Computed values

| crystal | space group | system | functional | result | measured |
|---|---|---|---|---|---|
| Sn2PbBaO6 | P4/mmm | - | SevenNet-0 (machine-learned potential) | energy of formation -1.81 eV/atom | - |
| V2WTiO8 | P2 | (2,2) superlattice | DFT (r2SCAN) | largest spin moment on one atom 1.861 μB | - |
| PdRuNi2Ge2Si2 | Pm | 1 + 1 superlattice | MACE-MPA-0 (machine-learned potential) | shear modulus (Hill average) 66.38 GPa; Young's modulus (Hill average) 173.6 GPa; highest zone-centre vibration of the computed cell 365.6 cm⁻¹ | - |
| diamond-cubic Ge | Fd-3m | - | DFT-LDA | volume 22.2 Å³/atom | volume = 22.64 Å³/atom (298 K, diffraction) |